Calculated properties

cubic Mn1 S4 Zn3 (space group Pm-3m, #221) by PET-OMat-S (machine-learned potential) → average volume per atom 16.8 Å^3/atom
PdGa2Al2Ge (space group R3m), (11-20) surface, 6.4 Å film by DFT (PBEsol) → vacuum work function 4.43 eV
hexagonal Si1 Sn1 (space group P6<sub>3</sub>mc, #186), (10-10) surface, 11.0 Å thick hydrogen-passivated film by r2SCAN+D3(BJ) → conduction band minimum below the vacuum level 3.55 eV
Li4SSe (space group R-3m), P substituting for S, 1 in 4 by PBEsol0 → calculated largest E<sub>g</sub> near the Fermi energy 2.047 eV, calculated ε(lowest unoccupied) − ε(highest occupied) 0.000 eV, total spin moment per cell 1 μ_B, highest spin moment of any atom 0.318 μ_B
molysite (FeCl3) (space group R-3), sheet, 3 layers by rev-vdW-DF2 (remark: not the ground state) → conduction band minimum below the vacuum level 7.05 eV
rhombohedral Ga1 In1 O3 (space group R32, #155) by DFT (PBE) → average volume per atom 11.6 Å^3/atom; vs measured: Ga1 In1 O3 (P63/mmc): volume = 11.42 Å³/atom (diffraction)
tetragonal O1 Zn1 (space group P4<sub>2</sub>/mnm, #136), (100) surface, 8.4 Å thick film by DFT (PBE) → conduction band minimum below the vacuum level 4.52 eV; vs measured: O1 Zn1 (P63mc): electron affinity = 4.17 eV
rhombohedral Bi1 C2 Nb1 (space group R3m, #160), two-dimensional structure, 1L nanosheet by vdW-DF (remark: doubtful) → conduction band minimum below the vacuum level 4.87 eV